| Crystal | Space group | expt. | Method | Electrical resistivity at 300 K [μΩ·cm] |
|---|---|---|---|---|
| Al3Pd2Y5 | Cmcm, #63 | - | r²SCAN | 127.7 |
| B6Hf5 | Cmmm, #65 | - | r²SCAN | 19.9 |
| BHf5Sn3 | P6_3/mcm, #193 | - | r²SCAN | 63.7 |
| PtSb2Zr6 | P-62m, #189 | - | PBEsol | 44.0 |
| ordered ScSe0.2S0.8 | R-3m, #166 | - | r²SCAN | 48.6 |
| B2 HfRu | - | - | r²SCAN | 5.6 |
| Zr3AlN | Cmcm | - | r²SCAN | 31.8 |
| BaP2Pd2 | I4/mmm, #139 | - | PBEsol | 33.5 |
| Hf5NbC6 | C2/m | - | r²SCAN | 16.4 |
| Al4NiSr | Cmcm, #63 | - | PBEsol | 18.2 |
| C2Mo2V | R-3m, #166 | - | PBEsol | 24.8 |
| HfZr3C4 | Pm-3m | - | r²SCAN | 16.8 |
| La2PdCu3 | Fmmm | - | r²SCAN | 36.2 |
| OTi3Zn | Cmcm, #63 | - | PBEsol | 48.3 |
| CRh3Sm | Pm-3m, #221 | - | r²SCAN | 22.0 |
| C2Nb2Zr | R-3m, #166 | - | r²SCAN | 18.1 |
| As3Sc4Se | Cmmm, #65 | - | r²SCAN | 16.5 |
| cubic Laves phase terbium dialuminide | - | - | r²SCAN | 44.7 |
| AgBa6Cu | P-31c, #163 | - | r²SCAN | 165.4 |
| CaN2Ta | R-3m, #166 | - | r²SCAN | 63.3 |
| AsCuLi2 | P6_3/mmc, #194 | - | r²SCAN | 38.7 |
| AgBaGa6 | P4/mmm, #123 | - | r²SCAN | 26.0 |
| BNb2Ru6 | Fm-3m, #225 | - | r²SCAN | 18.4 |
| RhZn | Pm-3m | - | r²SCAN | 4.7 |
| As2SeY3 | Immm, #71 | - | PBEsol | 16.4 |
| CN3Zr4 | C2/m, #12 | - | r²SCAN | 14.4 |
| BaGe3Pd5 | Cmcm, #63 | - | r²SCAN | 46.9 |
| As4CoPd | P2_1/c, #14 | - | r²SCAN | 74.1 |
| AgAlPd2 | P4/mmm, #123 | - | r²SCAN | 4.7 |
| InNZr2 | P6_3/mmc, #194 | - | r²SCAN | 30.9 |
| GeHf2 | I4/mcm, #140 | resistivity 40 μΩ cm (polycrystal, 293 K, four-probe) | r²SCAN | 23.0 |
| CdIn5O8 | F-43m, #216 | - | PBEsol | 33.5 |